Simulation summary

formula, symmetry, case, observed, method, remark, result
Cd2ZnSeTe2, "C222, orthorhombic", -, -, optB88-vdW, -, DOS within ~0.2 eV of E_F 0.030 states/eV per atom
NbPt2Ni, I-4m2, -, -, DFT (r2SCAN), -, formation energy per atom -0.6 eV per atom
SrPb5Te6, "C2/m, monoclinic", -, -, rev-vdW-DF2, -, electron effective mass m* 0.16 m0
AcZn2PN4, "I-42m, tetragonal", -, -, PET-MAD-S 1.6+D3(BJ) (machine-learned potential), -, volume 12 A^3/atom
Zn2SSe, "Cm, monoclinic", -, -, Stillinger-Weber (force field), -, volume 21 A^3/atom
NbW2, "C2/m, monoclinic", -, -, DFT (r2SCAN), -, theoretical band-gap energy 0.0 eV
Zn8PdPt, "P4/m, tetragonal", -, -, MACE-MPA-0 (machine-learned potential), without LO-TO splitting, highest Γ-point phonon frequency 176 cm⁻¹
Pt3Pd2, "P-3m1, trigonal", -, -, MS0, -, DOS within ~0.2 eV of E_F 1.624 states/eV per atom
HfZrCSe, P63mc, -, -, hybrid DFT (HSE06), -, theoretical band-gap energy 0.0 eV
Mg2Sc2Ni, I4/mmm, "+2% biaxial strain in the (001) plane, other dimensions held", -, DFT (r2SCAN), -, DOS within ~0.2 eV of E_F 0.510 states/eV per atom; strain energy E_s 7.076 meV/atom; average in-plane stress (tensile positive) 2.770 GPa
NiPd3Si8, "Pm-3m, cubic", -, -, DFT (PBEsol), -, bulk modulus B 146 GPa
Sc2SeS, P63/mmc, -, -, DFT (PBEsol), -, aggregate shear-wave velocity V_S 3.632 km s⁻¹; Debye temperature Θ_D from the average sound velocity 456.2 K
Ge2SiC, "Pmm2, orthorhombic", "under biaxial strain of +3% in the (001) plane, other dimensions fixed", -, optPBE-vdW, -, DOS within ~0.2 eV of E_F 0.241 states/eV per atom; Fermi-surface average of v_F 8.214 10⁵ m/s
LiAuAt2, "P3m1, trigonal", -, -, AM05, -, theoretical band-gap energy 0.0 eV
Hf3Zn2In, "P4/mmm, tetragonal", -, -, OFR2, -, theoretical band-gap energy 0.0 eV
MgGa2Se2Te2, C2, -, -, DFT (LDA), -, volume 28 A^3/atom
GaAlNAs, P3m1, -, -, SevenNet-l3i5 (machine-learned potential), -, volume 17 A^3/atom
ScNi2In, Immm, -, -, hybrid DFT (HSE06), -, volume 15 A^3/atom
Co3N, P6322, -0.75% uniaxial strain along [0001], -, DFT (LDA), -, theoretical band-gap energy 0.0 eV
WNbS2Se2, "P-6m2, hexagonal", -, -, r2SCAN+D3(BJ), -, min. optical phonon freq. at Γ (imag. as negative) 23.23 cm⁻¹
MoAl3, P63/mmc, -, MoAl3 (Cm): volume = 15.11 Å³/atom (diffraction), DFT (r2SCAN), -, volume 15 A^3/atom
Sn2SiS2Se4, "P3m1, trigonal", at 2 GPa, -, HISS, -, theoretical band-gap energy 1.1 eV
Mg2CdZn2S5, "I-4m2, tetragonal", under biaxial strain of +1.5% in the (001) plane, -, DFT (PBEsol), -, ε_s 8
TiO, P-62m, "-2.4% biaxial strain in the (10-10) plane, other dimensions held", -, DFT (PBEsol), without LO-TO splitting, highest Γ-point phonon frequency 630 cm⁻¹
La2Ni, "I4/mcm, tetragonal", -, -, DFT (LDA), -, volume 24 A^3/atom
LaPdTe, P-6m2, -, -, PET-OMat-S (machine-learned potential), -, C44 35.79 GPa; ν_VRH 0.313; v_L (polycrystal) 3.863 km s⁻¹; aggregate shear-wave velocity V_S 2.014 km s⁻¹; Debye temperature Θ_D from the average sound velocity 227.5 K
Zr3Rh2In3, "P-62m, hexagonal", -, -, DFT (r2SCAN), -, density 8.539 g cm⁻³; average nearest-neighbor distance 2.836 angstrom; unit-cell edge length a 7.439 angstrom; cell parameter along the c axis 3.343 angstrom; mean bond length between the Zr site and its 12 nearest neighbours 3.061 angstrom
W2Mo4C5Si, "P3m1, trigonal", -, -, DFT (PBEsol), without LO-TO splitting, highest Γ-point phonon frequency 721 cm⁻¹
GaAl3P2Sb2, "P-4m2, tetragonal", +2% axial strain along [001] at fixed cross-section, -, rev-vdW-DF2, -, strain energy E_s 2.874 meV/atom; tension-positive uniaxial stress 1.811 GPa
BaPdLi2, "R-3m, rhombohedral", -, -, DFT (r2SCAN), -, volume 25 A^3/atom
Sr2IrAgC, "P4/mmm, tetragonal", -, -, DFT (PBEsol), -, volume 23 A^3/atom
ScIn3BN5, R3m, -, -, DFT (PBEsol), -, "theoretical direct gap E_g,dir 0.345 eV"